Computed values

| Crystal | Space group | Case | Functional | Remark | Result | expt. |
|---|---|---|---|---|---|---|
| orthorhombic NbTaNa<sub>2</sub>O<sub>6</sub> | Pmm2, orthorhombic | P = 12 GPa | r²SCAN | - | mean atomic volume 11.7 Å³ per atom | - |
| hexagonal In₂GaAlS₆ | P6̄m2, no. 187 | under 0.5 GPa | PBE | - | CBM effective mass 0.10 mₑ | - |
| monoclinic MoWO<sub>4</sub> | Cm, monoclinic | - | PBE0@PBE | - | calculated bandgap 2.22 eV | - |
| hexagonal LiI | P6<sub>3</sub>/mmc, hexagonal | - | GW (G0W0@PBE) | - | calculated bandgap 5.90 eV | LiI (Fm-3m): band gap 6.4 eV |
| hexagonal PdMn | P-6m2, hexagonal | - | PBEsol | not the ground state | magnetic moment per atom 2.08 μ_B/atom | - |
| tetragonal TiBaO<sub>3</sub> | P4mm, tetragonal | (110)-plane biaxial strain: -0.8% | PBEsol0 | - | calculated bandgap 3.90 eV | unstrained TiBaO3 (P4mm): band gap 3.25 eV |
| fcc Fe | - | - | PBE | not the ground state | S-wave velocity of the polycrystalline material 4.006 km/s; Debye characteristic temperature from elastic data 602.6 K | Fe (Im-3m): transverse speed of sound 3230 m/s (from measured elastic properties); Fe (α, Im-3m): Debye temperature 470 K |
| orthorhombic WNbTa<sub>2</sub>O<sub>8</sub> | Imm2, orthorhombic | (001)-plane biaxial strain: -0.8% | r²SCAN | - | density of electronic states g(E) within roughly 0.4 eV on either side of the Fermi level 0.364 states/eV per atom | - |
| trigonal NbW<sub>3</sub>S<sub>4</sub>Te<sub>4</sub> | P3m1, trigonal | - | LDA | doubtful: it includes the strain energy of another functional's geometry | formation energy -0.56 eV atom⁻¹ | - |
| trigonal Mn<sub>2</sub>STe | P3m1, trigonal | - | PBEsol | doubtful | density of electronic states g(E) within roughly 0.2 eV on either side of the Fermi level 0.158 states/eV per atom | - |
| trigonal HgCdTe<sub>2</sub> | P3m1, trigonal | - | Stillinger-Weber (force field) | - | mean atomic volume 33.8 Å³ per atom | - |
| tetragonal TiCaO<sub>2</sub>Se | P4/mmm, tetragonal | - | LDA | - | mean atomic volume 15.1 Å³ per atom | - |
| BaCaTi2O6 | Amm2 | - | AM05 | - | formation energy -3.25 eV atom⁻¹ | - |
| rhombohedral NiCoNb<sub>2</sub>Si<sub>2</sub> | R-3m, rhombohedral | in the W<sub>2</sub>CoNiSi<sub>2</sub> lattice | LDA | - | density of electronic states g(E) within roughly 0.2 eV on either side of the Fermi level 0.939 states/eV per atom | - |
| hexagonal InLi<sub>2</sub>As | P6<sub>3</sub>/mmc, hexagonal | P = 2 GPa | LDA | - | density of electronic states g(E) within roughly 0.2 eV on either side of the Fermi level 0.397 states/eV per atom | - |
| monoclinic Mo<sub>3</sub>WO<sub>12</sub> | Pm, monoclinic | (001)-plane biaxial strain: -2.4% | B3LYP | - | calculated E<sub>g</sub>^dir 3.513 eV | - |
| cubic ZrTiBa<sub>2</sub>O<sub>6</sub> | Fm-3m, cubic | - | PBEsol | - | G<sub>VRH</sub> 105.4 GPa; Young's modulus (Voigt–Reuss–Hill average) 262.3 GPa; elastic tensor component C<sub>11</sub> 316.7 GPa; elastic tensor component C<sub>12</sub> 97.91 GPa; elastic tensor component C<sub>44</sub> 102.8 GPa | - |
| cubic YF<sub>3</sub> | Pm-3m, cubic | optimized from Pm-3m input geometry | PBEsol | - | mean atomic volume 20.3 Å³ per atom | YF3 (Pnma): volume 11.95 Å³/atom (diffraction) |
| orthorhombic Ta<sub>3</sub>CN<sub>2</sub> | Imm2, orthorhombic | (001)-plane biaxial strain: +2% | PBEsol | - | mean atomic volume 11.8 Å³ per atom | - |
| TaGa | P4/mmm | - | optB88-vdW | - | mean atomic volume 16.7 Å³ per atom | - |
| orthorhombic NiGe | - | (001) in-plane biaxial strain of +1.5%, no out-of-plane cell relaxation | AM05 | - | density of electronic states g(E) within roughly 0.2 eV on either side of the Fermi level 0.310 states/eV per atom | - |
| trigonal Bi<sub>2</sub>Mg<sub>2</sub>Ca | P-3m1, trigonal | uniaxial ε_[0001] = +3%, ε<sub>⊥</sub> = 0 | LDA | without LO-TO splitting | highest-frequency Γ mode without LO–TO splitting 233 cm^-1 | - |
| tetragonal BaC<sub>2</sub> | I4/mmm, tetragonal | - | GW (G0W0@LDA) | - | calculated E<sub>g</sub>^dir 4.256 eV | - |
| MoSSe | P-6m2 | at 3 GPa | GW (G0W0@PBE) | - | calculated E<sub>g</sub>^dir 1.475 eV | - |
| cubic GaAg | Pm-3m, cubic | - | PET-OMAD-S (machine-learned potential) | - | elastic tensor component C<sub>11</sub> 63.21 GPa; elastic tensor component C<sub>12</sub> 87.40 GPa; elastic tensor component C<sub>44</sub> 3.73 GPa | - |
| hexagonal SiGe | P-6m2, hexagonal | uniaxial strain ε = -1% along [11-20] | PBEsol | - | calculated bandgap 0.15 eV | Si0.5Ge0.5 (alloy, amorphous): optical gap 1.45 eV (film, hydrogenated a-Si,Ge:H, about 50 at.% Ge, glow discharge, Tauc plot) |
| orthorhombic Ge<sub>2</sub>Si<sub>5</sub> | Imma, orthorhombic | - | PBE | - | harmonic mean of the directional hole effective masses 0.216 mₑ | - |
| tetragonal Ni<sub>2</sub>BaPAs | P4mm, tetragonal | ferromagnetic (110) planes stacked antiferromagnetically | TPSS | - | largest on-site spin moment 0.143 μB | - |
| ZrSiO4 | C2 | at 4 GPa | vdW-DF-cx | - | mean atomic volume 13.6 Å³ per atom | ZrSiO4 (I41/amd) at ambient pressure: volume 10.86 Å³/atom (diffraction) |
| cubic HgI | Fm-3m, cubic | - | rev-vdW-DF2 | - | density of electronic states g(E) within roughly 0.2 eV on either side of the Fermi level 0.626 states/eV per atom; average v<sub>F</sub> 6.499 10⁵ m/s; total energy with respect to the I4/mmm structure 140.4 meV per atom | - |
| MgCu2-type Al<sub>2</sub>Sc | - | (001)-plane biaxial strain: +3% | WC | - | wavenumber of the lowest-lying optical phonon at the Brillouin zone centre (negative if imaginary) 139.9 cm^-1 | - |
| trigonal GaGe<sub>2</sub>InTe<sub>5</sub> | P3m1, trigonal | - | rev-vdW-DF2 | - | mean atomic volume 28.2 Å³ per atom | - |